Calculated properties

rhombohedral Bi4FeGa3O12 (R3c) by r²SCAN+U (remark: the magnetic order is undecided) -> net magnetic moment μ 0.00 μ_B/atom
trigonal GaAsSe (P3m1), hydrogen in an interstitial position by r²SCAN+rVV10, against HSE06's band edges -> defect donor level below the conduction band edge 0.82 eV, acceptor energy level E_A measured from the top of the valence band 0.19 eV, depth of the defect's deepest level from the nearer band edge 0.19 eV, formation energy of interstitial H⁺ with the Fermi level at the valence band maximum 1.48 eV
tetragonal InSn2Sb (I-42d) by r²SCAN+rVV10 -> mass density 5.59 g cm⁻³, E_compound − E_competing phases 114 meV per atom, E_coh per atom 3.08 eV atom⁻¹, N(E_F) 0.01 per eV per atom
orthorhombic YIrGe (Pnma) by DFT-r2SCAN -> E_f -1.02 eV atom⁻¹
trigonal Ge2As2Te5 (P-3m1) by DFT-HSE06 -> theoretical VBM–CBM gap 0.50 eV
trigonal Cs3BiO (P31) by DFT-HSE06 -> theoretical minimum vertical gap between the valence and conduction bands 1.39 eV, theoretical E_g^SOC 0.91 eV
rhombohedral Li12Al13O26 (R-3), (01-12) facet by DFT-r2SCAN -> surface energy σ 1.39 J m-2
rhombohedral Cs2Ni9In7Sb4 (R-3m) by r²SCAN+rVV10 -> net magnetic moment μ 0.00 μ_B/atom
orthorhombic BaHfTi3N5 (Cmcm) by DFT-r2SCAN -> net magnetic moment μ 0.00 μ_B/atom
V3O7 (P21/c) by r²SCAN+D4 (remark: the magnetic order is undecided) -> largest local moment 0.52 μ_B, μ_0M_s 0.08 T, energy of the lowest non-ferromagnetic order relative to the ferromagnetic state 0.0 meV per magnetic atom
Ca3ScAlSiS8 (P21/m) by DFT-r2SCAN -> mean atomic volume 23.9 Å³/atom
HfSiPO2N3 (P21/c) by DFT-r2SCAN -> E_f -1.85 eV atom⁻¹
rhombohedral Pd4GaAl4 (R-3m) by DFT-PBEsol -> mass density 7.39 g cm⁻³, E_compound − E_competing phases 44 meV per atom, N(E_F) 0.24 per eV per atom
LuO(OH) (Pmn21) by DFT-r2SCAN -> E_f -2.81 eV atom⁻¹
tetragonal CuBe5O6 (P42/mmc), (103) facet by r²SCAN+U -> surface energy σ 1.89 J m-2
alpha-GaF3 by optB86b-vdW -> mean atomic volume 11.6 Å³/atom [experiment: volume = 11.77 Å³/atom (293 K, diffraction)]
hexagonal Y4InN3 (P63/mmc), (10-12) facet by DFT-r2SCAN -> work function Φ 2.85 eV
monoclinic Zn3In2F8 (C2/m) by r²SCAN+rVV10 -> E_f -2.33 eV atom⁻¹
hexagonal Tl2MgRh3O8 (P63/mmc), (0001) facet by RPBE (remark: relaxed again to a c axis 6% longer than its try's) -> oxygen adsorption energy calculated with the RPBE functional 3.20 eV
cubic Re25Ge4 (I-43m), (310) facet by DFT-r2SCAN -> surface energy σ 2.72 J m-2
orthorhombic ZnBeS2 (Pmc21) by DFT-HSE06 -> valence-band N_v*K* at the HSE06 level 1.4, m_h* in the lightest direction (HSE06) 0.36 m₀, largest eigenvalue of the HSE06 hole effective mass tensor 1.62 m₀, min[E_VB1(k) − E_VB2(k)] for the top two valence bands near the VBM (HSE06) 0.15 eV, assured hole Fermi surface complexity factor (HSE06) 1.4, assured m*_DOS,h (HSE06) 0.91 m₀
In (I4/mmm), (001) surface by DFT-r2SCAN -> work function Φ 3.96 eV [experiment: In (I4/mmm): work function = 4.09 eV (polycrystal, photoelectric effect)]
triclinic Cs4Co2Mo2N7 (P-1) by DFT-r2SCAN -> largest local moment 2.17 μ_B, μ_0M_s 0.00 T, energy of the lowest non-ferromagnetic order relative to the ferromagnetic state -144 meV per magnetic atom
B29C14N29 (Cm) by r²SCAN+rVV10 -> E_f -1.10 eV atom⁻¹
monoclinic Na2Ca4(O2)5 (P21/c) by DFT-r2SCAN -> theoretical VBM–CBM gap 3.21 eV
orthorhombic CsCuUTeSe2 (Cmcm) by r²SCAN+rVV10 -> net magnetic moment μ 0.00 μ_B/atom
CsNiIr2Te6 (P-31m) by r²SCAN+rVV10 -> mean atomic volume 35.6 Å³/atom
cubic BiCu6O8 (Fm-3m) by DFT-r2SCAN -> net magnetic moment μ 0.00 μ_B/atom
tetragonal CuNiMn2S4 (I-42m) by DFT-r2SCAN -> E_f -0.73 eV atom⁻¹
monoclinic Sn3Ta7O20 (Cc) by DFT-r2SCAN (remark: the magnetic order is undecided) -> net magnetic moment μ 0.03 μ_B/atom
ZrSn2 (Fddd), (311) surface by PET-MAD, on structures that it relaxed and DFT didn't (remark: on (311), nearest to Zr) -> dissociative adsorption barrier of gas-phase H2 (MLIP, on MLIP-relaxed structures) 0.05 eV, activation energy for H2* dissociation (ML potential energies and geometries) 0.46 eV, transition-state energy for H2 dissociation (MLIP energies and geometries) 0.05 eV
orthorhombic HfMnAs (Pnma) by DFT-r2SCAN -> largest local moment 2.92 μ_B, μ_0M_s 0.00 T, absolute DOS spin polarization at E_F 0.00 %, energy of the lowest non-ferromagnetic order relative to the ferromagnetic state -15 meV per magnetic atom